First-principles data

In experiments on BaMoP2O8 (C2/m), the ordered moment is 1.42 μB (for Mo, with a calculated covalent form factor, at 1.5 K, by neutron diffraction, on a powder). With DFT-PBEsol, we obtain for BaMoP<sub>2</sub>O<sub>8</sub> (C2/m, monoclinic) ((001) in-plane biaxial strain of +1%) a max. atomic spin moment m<sub>s</sub> of 1.662 Bohr magnetons, a strain-induced change in total energy of 0.903 meV/atom and a ⟨σ<sub>∥</sub>⟩ (tension positive) of 1.300 GPa.
Calculations on Fe2PtPd9 (P4/mmm) with DFT-PBE yield a cell volume per atom of 15 Å³/atom.